First-principles data

According to HISS, Co2Ga2Se5 in P-3m1 (at 4.5 GPa) has a calculated VBM–CBM gap of 0.0 eV. According to DFT-LDA, tetragonal Lu₄FeZn₃ in P4/mmm has an electronic DOS in a window of about ±0.2 eV centered on the Fermi energy of 0.778 states/eV per atom. At the GGA-PBEsol level, monoclinic beryllium diphosphide (BeP₂) in P2₁/c (at 2.5 GPa) shows a volume of 16 A^3/atom. At the vdW-DF-C09 level, RuSn2 in Fm-3m shows a bulk modulus B of 113 GPa. At the r2SCAN+rVV10 level, Mo3VS8 in Pmm2 shows a volume of 18 A^3/atom. At the r²SCAN level, tetragonal NbAg in P4/nmm shows a mass density of 9.307 g/cm^3, a ⟨dNN⟩ of 2.791 Å, a length of lattice vector a of 3.425 Å, a lattice constant c of 6.107 Å and an average distance from the Ag site to its 14 nearest neighbors of 3.057 Å. At the AM05 level, tetragonal MgAg₂ZrSe₄ in I-4 shows an enthalpy of formation of -0.7 eV atom⁻¹. At the r²SCAN level, FrCrF6 in R-3m (spins alternating (10-11) planes) shows a maximum local spin moment of 1.140 μB and an energy relative to the FM-initialized state of 7.69 meV per Cr atom. At the GGA-PBEsol level, tetragonal manganese aluminum (MnAl) in P4/mmm (+3% uniaxial deformation along [110]) shows a ⟨ε⊥⟩ of -1.103 %. According to HSE, rhombohedral mercury sulfide (HgS) in R3m has a volume of 26 A^3/atom. When HgS (F-43m) is measured, the volume is 25.05 Å³/atom (diffraction). According to GGA-PBEsol, monoclinic Ga₄N₃P in Cm has a calculated VBM–CBM gap of 0.0 eV. At the MACE-MPA-0 (machine-learned potential) level, trigonal Cs₂NaMnH₆ in P-3m1 (biaxial ε∥ = -3%, (0001) plane) shows a volume of 18 A^3/atom.